At the HSE06+D3 level, tetragonal CClAs (I4mm) (at p = 1.5 GPa) shows a calculated Eg (direct) of 3.603 eV, a c11 of 10.28 GPa, a c12 of 14.44 GPa, a c13 of 4.87 GPa, a c33 of 27.82 GPa and a c44 of -2.76 GPa.

According to ωB97X, triclinic Ga3AlP2SbAs (P1) (at p = 1 GPa) has a calculated Eg (direct) of 5.282 eV.

At the PBEsol+U level, PbFCl-type zirconium oxide sulfide shows a calculated Eg (direct) of 0.597 eV.

At the HSE level, orthorhombic molybdic anhydride (MoO3) (Cmcm) shows a calculated Eg (direct) of 1.922 eV. Measurements on MoO3 (orthorhombic alpha-MoO3, Pnma) find a smallest direct gap of 3.2 eV (nanostructure, diffuse reflectance spectroscopy).

According to GW (G0W0@PBE), cubic Sr4Te3S (Pm-3m) (+2% [001] uniaxial strain) has a calculated Eg (direct) of 2.882 eV.

According to r²SCAN, Rb6H4ClF (C2/m) (on the lattice of K6H4ClF) has a calculated Eg (direct) of 3.882 eV.

According to HSE, trigonal Sn2Sb2Te5 (P-3m1) has a calculated Eg (direct) of 0.493 eV.

At the revTPSS level, a sheet of Ge2Bi2Te5 shows a calculated Eg (direct) of 1.022 eV.